Q: What does HSE12s give for WGe2 (I4/mmm) (-2.4% biaxial strain in the (110) plane)?
A: The calculated band-gap energy is 0.00 eV.

Task: estimate the DFT-LDA result for C₆H₁₀N₂O₄ (Ibam) (at 3 GPa).
Answer: calculated band-gap energy 1.34 eV

Task: estimate the EV93 result for Tm₂O₂Se (P-3m1).
Answer: calculated band-gap energy 0.00 eV

Task: estimate the evGW0@r²SCAN result for wolframite NiWO₄ (moments aligned in the same direction).
Answer: calculated band-gap energy 3.39 eV
In experiments on NiWO4 (wolframite, P2/c), the band gap is 2.97 eV.

Task: estimate the OFR2 result for ordered ZnSe₀.₅Te₀.₅ (R3m).
Answer: calculated band-gap energy 0.82 eV
In the lab, ZnSe0.5Te0.5 (alloy, F-43m) shows a band gap of 2.3 eV.

Q: What does DFT-LDA give for ordered GaAs₀.₅P₀.₅ (Pmc2₁)?
A: The calculated band-gap energy is 0.84 eV.
When GaAs0.5P0.5 (alloy, F-43m) is measured, the band gap is 2.0 eV (300 K).

Task: estimate the r²SCANh result for Zr4Au4AlGa3 (P-43m).
Answer: calculated band-gap energy 1.19 eV

Task: estimate the HSE12s result for CsRbMgPb (Ama2) (with the lattice vectors of CsKMgPb).
Answer: calculated band-gap energy 0.28 eV

Task: estimate the r2SCAN meta-GGA result for CrGa (Pm-3m) (+0.8% [111] uniaxial strain).
Answer: calculated band-gap energy 0.00 eV

Q: What does HSE06 hybrid DFT give for Zr4NO (I41md) (-3% uniaxial strain along [001])?
A: The calculated band-gap energy is 0.00 eV.

Q: What does HSE06 hybrid DFT give for rutile TiO₂ (P4₂/mnm)?
A: The calculated band-gap energy is 3.42 eV.
In experiments on it, the band gap is 3.1 eV (rutile, bulk).

Task: estimate the DFT (PBEsol) result for CoPt₂Ni₉ (P-3m1) (biaxially strained by +0.5% in the (0001) plane).
Answer: calculated band-gap energy 0.00 eV

Task: estimate the TASK result for Pb₃SnTe₄ (C2/m).
Answer: calculated band-gap energy 1.33 eV

Q: What does HSE06 hybrid DFT give for ZrRhAl5 (P4/mmm) (-0.8% biaxial strain in the (100) plane)?
A: The calculated band-gap energy is 0.00 eV.

Q: What does HSE06 hybrid DFT give for Ruddlesden-Popper Ba₂SnO₄?
A: The calculated band-gap energy is 4.45 eV.

Task: estimate the HSE06 hybrid DFT result for cubic SrSnO₃ (Pm-3m) (biaxially strained by +3% in the (111) plane) (remark: doubtful: two programs disagree under PBEsol).
Answer: calculated band-gap energy 2.52 eV
Measurements on unstrained SrSnO3 (Pnma) find a band gap of 4.0 eV (approximate value).

Task: estimate the HSE06 hybrid DFT result for ordered Mg₀.₈Zn₀.₂S (R3m).
Answer: calculated band-gap energy 3.93 eV

Q: What does r2SCAN meta-GGA give for Pb3SiO (Pm-3m)?
A: The calculated band-gap energy is 0.00 eV.

Task: estimate the DD-r²SCANH result for In₂PbCl₂Br₂ (C2/m).
Answer: calculated band-gap energy 2.86 eV

Task: estimate the r2SCAN meta-GGA result for WNb₂O₆ (C222).
Answer: calculated band-gap energy 0.00 eV

Task: estimate the rev-vdW-DF2 result for Br (I-43m).
Answer: calculated band-gap energy 0.19 eV

Q: What does TM give for Ti₄SnC₂Se (P-6m2) (at 10 GPa)?
A: The calculated band-gap energy is 0.00 eV.

Q: What does HSE06+D3(BJ) give for C₅H₁₂Cl₂N₄OZn (P-1)?
A: The calculated band-gap energy is 5.81 eV.

Task: estimate the M11 result for ZnHgSSe (P3m1) (biaxially strained by -3% in the (10-10) plane).
Answer: calculated band-gap energy 5.57 eV

Task: estimate the HSE06 hybrid DFT result for SiO2 (Ia-3d) (-0.75% biaxial strain in the (111) plane).
Answer: calculated band-gap energy 7.43 eV
When unstrained SiO2 (phase not stated) is measured, the band gap is 9.0 eV (300 K).

Q: What does SCAN give for CsCl-type TaRu?
A: The calculated band-gap energy is 0.00 eV.

Task: estimate the HSE06 hybrid DFT result for CaZrN2O8 (P-3).
Answer: calculated band-gap energy 4.86 eV

Task: estimate the TASK result for Cu4SiGeS6 (P1).
Answer: calculated band-gap energy 1.11 eV

Task: estimate the HSE06+D3(BJ) result for Hf2TaSe6 (C2/m).
Answer: calculated band-gap energy 0.00 eV

Task: estimate the GLLB-SC result for CdZn₅SSe₅ (P3m1) (-2.4% [11-20] uniaxial strain).
Answer: calculated band-gap energy 2.07 eV

Q: What does HLE17 give for Ca₂SnSe₄ (Cmmm)?
A: The calculated band-gap energy is 0.86 eV.

Q: What does HSE06 hybrid DFT give for brannerite-type ZnV₂O₆ (C2/m) (uniaxially strained by +2% along [001], zero transverse strain)?
A: The calculated band-gap energy is 3.68 eV.
Experimentally, unstrained ZnV2O6 (C2/m) has a band gap of 2.09 eV (powder, diffuse reflectance).